First-principles data

[HSEsol] (100)-oriented TiTaCu surface (space group P4/nmm, tetragonal), 6.4 Å film: density of states within about 0.2 eV of the Fermi level = 0.646 states/eV per atom
[r2SCAN] monoclinic NiWO4, As_W, 25% As (remark: not the ground state): computed widest gap near the Fermi level = 1.283 eV, computed gap between filled and empty levels = 0.000 eV; vs experiment: NiWO4 (P2/c): optical gap = 3.0 eV (from a Tauc plot that assumes an indirect gap, at room temperature, by optical absorption, on a platelet of compacted powder)
[PET-OMAD-S (machine-learned potential)] LuSeH (space group P-6m2): volume = 15 Å³/atom
[r2SCAN] CrPd14Ag (space group P4/mmm, tetragonal), Ni_Pd (site 1 of 5), 1 in 28: lattice constant a = 5.533 Å, lattice constant c = 7.796 Å, mean distance from the doped site to its 12 nearest neighbours = 2.724 Å, change in volume per atom = -0.651 %
[PET-MAD-S 1.6 (machine-learned potential)] Ru5Pt3 (space group Cmm2, orthorhombic), Pt_Ru⁰ (next to 5 Pt and 7 Ru), 32-atom cell, Ru-rich: defect formation energy = -0.2 eV
[PET-OMAD-S (machine-learned potential)] Y2RhPd (space group P4/mmm), neutral Pd vacancy, 32-atom cell, from the pure elements: defect formation energy = 1.8 eV
[r2SCAN] ordered Hf0.5Zr0.5Pd2In (space group P-6m2, hexagonal), V_Zr⁰, 32-atom cell: density of states within about 0.4 eV of the Fermi level = 0.581 states/eV per atom
[PET-OMAD-S (machine-learned potential)] (100)-oriented ordered CdS0.2Se0.8 surface (space group I-4, tetragonal), 4.8 Å film: surface energy = 0.5 J/m2
[MACE-MPA-0 (machine-learned potential)] ordered Cd0.5Zn0.5Te (space group R3m, rhombohedral), Cd_Te⁰ (next to 3 Cd and 1 Zn), under -3% of biaxial strain in the (0001) plane ({111} on the underlying cubic axes), 28-atom cell, from the pure elements: defect formation energy = 1.2 eV
[r2SCAN] Ga13Pb2Al10N25 (space group P1, triclinic), middle pair: interaction energy of the pair (negative for attraction) = -0.156 eV
[rigid-ion Morse (force field)] NiSiO3 (space group C2/c, monoclinic): shear modulus (Hill average) = 56.80 GPa, Young's modulus (Hill average) = 142.7 GPa, Poisson's ratio (Hill average) = 0.256, longitudinal speed of sound in a polycrystal = 6.508 km/s, transverse speed of sound in a polycrystal = 3.729 km/s, elastic Debye temperature = 555.3 K
[SOGGA] stannite-type MgCu2SnSe4, V_Se⁰, 32-atom cell, from the pure elements (remark: doubtful: it includes the strain energy of another functional's geometry): defect formation energy = 1.5 eV
[HSE06] (100)-oriented Ca3N2 surface (space group C2/m, monoclinic), 12.1 Å film: computed band gap = 1.1 eV; vs experiment: bulk Ca3N2 (α, anti-bixbyite, Ia-3): band gap = 1.55 eV
[PBEsol] Ra2AuO3, (001)-oriented film, about 13 Å thick (on the ordered crystal's own axes), with Sr for the outermost Ra: mean distance to the nearest neighbour = 2.255 Å, height between the outermost atoms = 10.71 Å, distance from a replaced site to the nearest atom of the rest of the film = 2.520 Å
[PBEsol] MgLaNi2Si2 (space group C2/m, monoclinic): density of states within about 0.4 eV of the Fermi level = 0.605 states/eV per atom
[r2SCAN] YNiSi (space group I41md, tetragonal), V_Ni⁰, 30-atom cell: mean outward shift of the defect site's first shell of neighbours = 0.090 Å, largest shift of a host atom = 0.104 Å
[HSE06] Sn2SiSe3S (space group Cm, monoclinic): volume = 31 Å³/atom
[HSE12s] Co3NiSiGe (space group Pmn21): density of states within about 0.4 eV of the Fermi level = 0.253 states/eV per atom, spin polarisation near the Fermi level = -10.81 %, largest spin moment on one atom = 1.918 μB
[PBEsol+DMFT] (010)-oriented Li2NiO3 surface (space group C2/m, monoclinic), 12.6 Å film: largest lasting moment of a d shell in the paramagnet = 0.834 μB, largest instantaneous moment of a d shell = 1.402 μB, mass enhancement of the quasiparticles = 3.246
[TM] CoRe2O8 (space group P-3, trigonal), V_Re⁰, 33-atom cell, from the pure elements (remark: doubtful: it includes the strain energy of another functional's geometry): defect formation energy = 9.8 eV
[MACE-MPA-0 (machine-learned potential)] LaPd4Ga (space group Cmmm, orthorhombic): shear modulus (Hill average) = 38.37 GPa, Young's modulus (Hill average) = 103.5 GPa, Poisson's ratio (Hill average) = 0.349
[PBEsol] In4Al2P3SbAs2 (space group R3, rhombohedral): energy of mixing from In4Al2P3As3 and In4Al2P3Sb3 in the R3 structure = 4.958 meV/atom
[HSE06] Tl3Cu3Ta2S8 (space group P1, triclinic), Zn_Cu (site 2 of 2), 1 in 6: computed widest gap near the Fermi level = 2.576 eV, computed gap between filled and empty levels = 0.000 eV
[r2SCAN] HfWSi, (100)-oriented film, about 10 Å thick: computed band gap = 0.0 eV